isotropic Eliashberg theory in r2SCAN predicts that CrB-type NbB (space group Cmcm) has a superconducting temperature by isotropic Eliashberg theory in r2SCAN of 0.0 K. Experimentally, it has a superconducting temperature of 8.3 K.

isotropic Eliashberg theory in r2SCAN gives Ho4S3 (space group R-3m) a superconducting temperature by isotropic Eliashberg theory in r2SCAN of 0.0 K.

isotropic Eliashberg theory in r2SCAN gives beta-Ta (space group P42/mnm) a superconducting temperature by isotropic Eliashberg theory in r2SCAN of 2.6 K. In the lab, Ta (Im-3m) shows a superconducting temperature of 4.38 K.

isotropic Eliashberg theory in r2SCAN predicts that AuSb3 (space group R-3m) has a superconducting temperature by isotropic Eliashberg theory in r2SCAN of 5.9 K. Measurements on Au0.25Sb0.75 (alloy, simple cubic, Pm-3m) find a superconducting temperature of 6.7 K (metastable phase).

isotropic Eliashberg theory in r2SCAN predicts that La2Te (space group I4/mmm) has a superconducting temperature by isotropic Eliashberg theory in r2SCAN of 2.6 K.

isotropic Eliashberg theory in r2SCAN predicts that La2Zn5Ga3 (space group Ibam) has a superconducting temperature by isotropic Eliashberg theory in r2SCAN of 0.0 K.

isotropic Eliashberg theory in r2SCAN gives Sc3Bi2Se (space group P-3m1) a superconducting temperature by isotropic Eliashberg theory in r2SCAN of 0.0 K.

isotropic Eliashberg theory in r2SCAN predicts that BiThTe (space group P4/nmm) has a superconducting temperature by isotropic Eliashberg theory in r2SCAN of 0.0 K.

isotropic Eliashberg theory in r2SCAN gives BiSc3Te2 (space group R-3m) a superconducting temperature by isotropic Eliashberg theory in r2SCAN of 0.0 K.

isotropic Eliashberg theory in r2SCAN gives TaGe (space group Pnma) a superconducting temperature by isotropic Eliashberg theory in r2SCAN of 9.7 K.

isotropic Eliashberg theory in r2SCAN predicts that Nd4SbTe3 (space group I4/mmm) has a superconducting temperature by isotropic Eliashberg theory in r2SCAN of 0.2 K.

isotropic Eliashberg theory in r2SCAN gives Sc4Rh7As6 (space group Im-3m) a superconducting temperature by isotropic Eliashberg theory in r2SCAN of 0.7 K.

isotropic Eliashberg theory in r2SCAN gives Ba3Ga2Al3 (space group P63/mmc) a superconducting temperature by isotropic Eliashberg theory in r2SCAN of 1.9 K.

isotropic Eliashberg theory in r2SCAN gives Hf3ZrN4 (space group Pm-3m) a superconducting temperature by isotropic Eliashberg theory in r2SCAN of 12.8 K.

isotropic Eliashberg theory in r2SCAN gives Ta7W5 (space group P4/mmm) a superconducting temperature by isotropic Eliashberg theory in r2SCAN of 1.7 K.

isotropic Eliashberg theory in r2SCAN gives Ti4SiN2 (space group Cmcm) a superconducting temperature by isotropic Eliashberg theory in r2SCAN of 0.6 K.

isotropic Eliashberg theory in r2SCAN predicts that Ba2CuAg (space group R3m) has a superconducting temperature by isotropic Eliashberg theory in r2SCAN of 0.0 K.

isotropic Eliashberg theory in r2SCAN predicts that PtAu3Ga2 (space group Cmc21) has a superconducting temperature by isotropic Eliashberg theory in r2SCAN of 1.0 K.

isotropic Eliashberg theory in r2SCAN gives Nb2CAs MAX phase (space group P63/mmc) a superconducting temperature by isotropic Eliashberg theory in r2SCAN of 1.0 K. Measurements on it find a superconducting temperature of 2 K (roughly).

isotropic Eliashberg theory in r2SCAN predicts that Ta2Co (space group I4/mcm) has a superconducting temperature by isotropic Eliashberg theory in r2SCAN of 1.6 K. Measurements on Ta2Co (I4/mcm) find a superconducting temperature of 0.82 K (C16).

isotropic Eliashberg theory in r2SCAN gives Ti4WC5 (space group C2/m) a superconducting temperature by isotropic Eliashberg theory in r2SCAN of 2.1 K.

isotropic Eliashberg theory in r2SCAN gives Lu3SeS2 (space group P-3m1) a superconducting temperature by isotropic Eliashberg theory in r2SCAN of 5.6 K.

isotropic Eliashberg theory in r2SCAN gives Sc2Ru12P7 (space group P-6) a superconducting temperature by isotropic Eliashberg theory in r2SCAN of 1.0 K.

isotropic Eliashberg theory in r2SCAN gives HfZr3O (space group Pm-3m) a superconducting temperature by isotropic Eliashberg theory in r2SCAN of 0.5 K.